DFT results

With PBEsol, we obtain for rhombohedral Y2In2AlN5 [R-3m, rhombohedral] an atomic volume of 12.4 Å3/atom.

With PET-OMat-S (machine-learned potential), we obtain for monoclinic TiSnS2Te2 [C2, monoclinic] an atomic volume of 39.1 Å3/atom.

Calculations on V3Al [P4/mmm] (-2.4% biaxial strain in the (100) plane) with AM05 yield an atomic volume of 13.2 Å3/atom.

Calculations on cubic Zr6CuIn [Pm-3, cubic] with LDA yield an atomic volume of 19.7 Å3/atom.

Calculations on CeSeH [P63/mmc] with MACE-MPA-0 (machine-learned potential) yield an atomic volume of 18.4 Å3/atom.

With HSE06, we obtain for MgHfPtZn [F-43m] (at 5 GPa) an atomic volume of 16.4 Å3/atom.

Calculations on cubic TiRh2Zn [Fm-3m, cubic] with WC yield an atomic volume of 13.8 Å3/atom.

Calculations on CsCdCl2Br [P4/mmm] with r²SCAN yield an atomic volume of 30.7 Å3/atom.

Calculations on Pb3Hg3SeTe5 [Pmm2] with PBEsol yield an atomic volume of 38.9 Å3/atom.

Calculations on monoclinic ordered CdSnAs0.5Sb1.5 [C2, monoclinic] with PET-OMat-S (machine-learned potential) yield an atomic volume of 34.6 Å3/atom.

With r²SCAN, we obtain for tetragonal ordered Sn0.5Ge0.5O2 [I-4m2, tetragonal] (+2% isotropic strain within the (001) plane) an atomic volume of 12.3 Å3/atom.

With Stillinger-Weber (force field), we obtain for Zn4Se2STe [Pm] an atomic volume of 23.6 Å3/atom.

Calculations on orthorhombic Ti2Ru3Al [Cmmm, orthorhombic] with r²SCAN+SOC yield an atomic volume of 14.0 Å3/atom.

Calculations on Ba2V2Se2OF2 [I4/mmm] with r²SCAN+D3(BJ) (remark: not the ground state) yield an atomic volume of 19.1 Å3/atom.

Calculations on monoclinic SrCa5O6 [C2/m, monoclinic] (-0.5% isotropic strain within the (001) plane) with rigid-ion Morse (force field) yield an atomic volume of 14.1 Å3/atom.

Calculations on cubic SbRh3 [Pm-3m, cubic] (-2.4% isotropic strain within the (001) plane) with r²SCAN yield an atomic volume of 14.8 Å3/atom.

Calculations on rhombohedral ordered Ga0.75Al0.25As0.5Sb0.5 [R3m, rhombohedral] with r²SCAN yield an atomic volume of 25.9 Å3/atom.

Calculations on orthorhombic Nb2Pd [Fmmm, orthorhombic] (-0.5% isotropic strain within the (100) plane) with HSE06 yield an atomic volume of 16.6 Å3/atom.

With HSE06, we obtain for cubic BaAsO3 [Fm-3m, cubic] an atomic volume of 12.9 Å3/atom.

Calculations on trigonal Zn3Se2Te [P3m1, trigonal] with HSE06 yield an atomic volume of 25.0 Å3/atom.

With HSE06, we obtain for tetragonal CaPdRuGe2 [I-4m2, tetragonal] an atomic volume of 18.1 Å3/atom.

With PBEsol, we obtain for tetragonal Y2FeZnC [P4/mmm, tetragonal] an atomic volume of 17.4 Å3/atom.

With r²SCAN, we obtain for B2 AuMg [Pm-3m, cubic] (+1.5% isotropic strain within the (001) plane) an atomic volume of 17.6 Å3/atom. In experiments on unstrained AuMg (Pm-3m), the volume is 17.48 Å³/atom (diffraction).

With PBEsol, we obtain for ferroelectric LiTaO3 [R3c, rhombohedral] an atomic volume of 10.5 Å3/atom. Measurements on it find a volume of 10.57 Å³/atom (293 K, diffraction).